First-principles data

Formula & Space group & Case & Method & Remark & Result & measured \\
\hline
monoclinic PtNb$_2$Ta$_2$ & No. 8 & +2.4% uniaxial strain along [010] & r2SCAN & - & longest distance from Pt to its first shell of neighbours 3.482 Å; mean transverse strain -0.849 % & - \\
tetragonal Li$_4$Cs$_4$PoTe$_3$ & No. 107 & - & optB88-vdW & doubtful: it includes the strain energy of another functional's geometry & formation energy -1.14 eV per atom & - \\
monoclinic Pt$_2$Co$_3$Fe & No. 10 & - & PBEsol & - & volume 12.3 Å³ per atom & - \\
monoclinic NiRu$_2$ & No. 15 & - & r2SCAN & - & computed band gap 0.00 eV & - \\
CaO4Br2 & Ccce & - & BLYP+D3(BJ) & - & volume 15.8 Å³ per atom & - \\
tetragonal ordered Mg$_{0.2}$Zn$_{0.8}$Se & No. 82 & - & PET-OMAD-S (machine-learned potential) & - & volume 23.1 Å³ per atom & - \\
MgCdS2 & P4/mmm & - & HSE06 & - & volume 19.1 Å³ per atom & - \\
orthorhombic Pd$_2$CaAs$_2$P$_2$ & No. 71 & - & PET-MAD-S 1.6 (machine-learned potential) & - & formation energy -0.47 eV per atom & - \\
tetragonal OsBeGe & No. 107 & - & MACE-MPA-0 (machine-learned potential) & without LO-TO splitting & highest zone-center phonon 424 cm⁻¹ & - \\
delafossite CuScO$_2$ & No. 166 & -2.4% uniaxial strain along [0001] & sX-LDA & - & computed smallest direct gap 4.125 eV & unstrained CuScO2 (3-layer polytype, R-3m): optical gap 3.88 eV (powder, UV-vis absorption spectra) \\
rhombohedral ordered Sc$_{0.75}$Al$_{0.25}$N & No. 166 & -1% biaxial strain in the (0001) plane & r2SCAN & - & energy relative to the unstrained cell 3.891 meV/atom; mean in-plane stress, positive in tension -5.582 GPa & - \\
triclinic ordered AuSn$_{0.25}$Ge$_{0.75}$As & No. 1 & - & SevenNet-l3i5 (machine-learned potential) & - & formation energy -0.04 eV per atom & - \\